Simulation summary

| crystal | symmetry | system | method | result | expt. |
|---|---|---|---|---|---|
| MgIn | P4/mmm | - | PBEsol+SOC | density of states within about 0.2 eV of the Fermi level 0.379 states/eV per atom | - |
| BaCa₂I₅Br | Cm | - | GGA-PBEsol | formation energy -1.92 eV per atom | - |
| Ru₇Al | Fm3̄m | - | optB86b-vdW | volume 13.6 Å³ per atom | - |
| rhombohedral elemental selenium | R3̄ | at 2 GPa | HSE06+D3 | calculated smallest direct gap 2.198 eV | Se (P3221) at ambient pressure: smallest direct gap = 1.95 eV (at an unstated temperature) |
| CaLa₂TiO₆ | R3 | - | SevenNet-l3i5 (machine-learned potential) | shear modulus (Hill average) 51.24 GPa; Young's modulus (Hill average) 131.1 GPa; elastic constant C11 226.5 GPa; elastic constant C12 105.8 GPa; elastic constant C13 62.21 GPa; elastic constant C33 93.99 GPa | - |
| magnesium hexafluorostannate (MgSnF₆) | Fm3̄m | - | GGA-PBEsol | calculated smallest direct gap 4.951 eV | - |
| silicon(IV) oxide (SiO₂) | Cc | -0.8% biaxial strain in the (010) plane | GGA-PBEsol | static dielectric constant 4.0 | unstrained SiO2 (phase not stated): static permittivity = 3.9 |
| rutile germanium(IV) oxide | P4₂/mnm | +3% shear strain between [001] and [110] | rigid-ion Morse (force field) | lowest optical phonon at the zone centre (negative if imaginary) 212.8 cm⁻¹ | - |